First-principles data

r²SCAN+rVV10 gives TiSeS [Pnma] a formation energy from the elements of -1.4 eV atom⁻¹.

r²SCAN+rVV10 predicts that NaBaMg2Cl7 [Imma, No. 74] has a total magnetic moment per atom of 0.0 μB/atom.

LDA against the same mixture relaxed again predicts that TmTi31C32 [C2/m, No. 12] (compare: mixture) has a LDA decomposition energy (compound minus competing-phase mixture) of 24 meV per atom.

r²SCAN gives Hf3C2S2 [R-3m, No. 166] an average volume per atom of 16 Å³ per atom.

r²SCAN predicts that InSbO4 [P21/c] has an average volume per atom of 12 Å³ per atom.

r²SCAN gives SrCa2Al2N4 [Cc, No. 9] a shear modulus G of 67 GPa and an E-modulus of 168 GPa.

r²SCAN gives NaNdS2 [R-3m, No. 166] (remark: 4f moments left out) a total magnetic moment per atom of 0.0 μB/atom.

r²SCAN+rVV10 predicts that the (201) surface of La2Pt2In [P4/mbm] has a γ_surf of 1.1 J m⁻².

the study of doping limits (r²SCAN+rVV10, against HSE06's band edges) predicts that MoSi2N4 [P6_3/mmc, No. 194] has an E_CBM − E_pin for n-type doping of 0.07 eV, a p-type pinning level E_pin − E_VBM of -0.57 eV and a max(n-type doping limit below CBM, p-type doping limit above VBM) of 0.07 eV.

r²SCAN gives La4CuAu2As8 [P1, No. 1] a shear modulus G of 37 GPa and an E-modulus of 94 GPa.

PBEsol gives TiPtSi [F-43m, No. 216] a calculated minimum direct band gap of 1.74 eV.

In the lab, WS2 (P63/mmc) shows a band gap of 1.3 eV (approximate). r²SCAN gives 2H-tungsten disulphide [P6_3/mmc, No. 194] a calculated band gap of 1.4 eV.

r²SCAN gives Hf3Ge [I-4] a formation energy from the elements of -0.5 eV atom⁻¹.

r²SCAN gives ThMgAsN [R-3m] a formation energy from the elements of -1.5 eV atom⁻¹.

Measurements on Ba3Lu4O9 (R3) find a band gap of 5.64 eV (powder, diffuse reflectance). HSE06 predicts that Ba3Lu4O9 [R3] has a calculated minimum direct band gap of 5.00 eV and a bandgap calculated with spin–orbit coupling (SOC) of 4.96 eV.

r²SCAN predicts that CuFe6Cr2Te6 [P-1, No. 2] has a B0 of 55 GPa.

r²SCAN gives BaLaPd2 [P2_1/m, No. 11] a shear modulus G of 15 GPa and an E-modulus of 41 GPa.

r²SCAN predicts that the (331) surface of Y2AgGa [Fm-3m] has a γ_surf of 1.2 J m⁻².

r²SCAN gives Rh3ZnGeTe [P4/nmm, No. 129] a B0 of 50 GPa.

r²SCAN+D4 gives Rh2TiTe6 [P-3m1] a mass density of 7.40 g/cm3 and a DOS(EF) of 0.499 per eV per atom.

r²SCAN gives Ba3Sr2Sc4NbO13 [P4/mmm] a specific surface energy of the easiest face in its most favourable termination of 0.44 J m⁻² and a work function Φ for the most stable facet and termination of 1.15 eV.

r²SCAN predicts that a neutral missing manganese atom (V_Mn) in MnRu2Ga3 [P-3m1, No. 164] has a vacancy-induced change in total magnetic moment of -3.24 Bohr magnetons.

r²SCAN gives the hydrogen interstitial (H_i) in NiCo3As4Te4 [R3, No. 146] a total magnetic moment of the cell with one extra H atom relative to the pristine cell of 1 Bohr magnetons.

Measurements on GeSe (Pnma) find a volume of 22.91 Å³/atom (diffraction). r²SCAN+rVV10 predicts that germanium monoselenide [P6_3mc, No. 186] has an average volume per atom of 31 Å³ per atom.

r²SCAN gives Ca6Au2Si9 [Fmmm, No. 69] a formation energy from the elements of -0.6 eV atom⁻¹.

Experiment gives Mg2SiO4 (forsterite, Pnma) a formation enthalpy of -2177 kJ/mol (298.15 K). HSE06 gives magnesium orthosilicate [R-3, No. 148] a formation energy from the elements of -2.9 eV atom⁻¹.

HSE06 predicts that TlAuS2 [P42_12, No. 90] has a calculated band gap of 0.8 eV.

r²SCAN+rVV10 gives the antimony triazide (01-1) surface [P-1, No. 2] a γ_surf of 0.2 J m⁻².

r²SCAN+U gives Fe13O20 [I4_1/a, No. 88] a formation energy from the elements of -1.6 eV atom⁻¹.

r²SCAN predicts that Ba3Zr3O8 [P4/mmm, No. 123] has a formation energy from the elements of -3.4 eV atom⁻¹.

Measurements on SnS (Pnma) find a volume of 24.19 Å³/atom (diffraction). r²SCAN+rVV10 gives tin(II) sulfide [R3m, No. 160] an average volume per atom of 25 Å³ per atom.

r²SCAN gives LiCuZnSiS4 [I-4, No. 82] a formation energy from the elements of -0.9 eV atom⁻¹.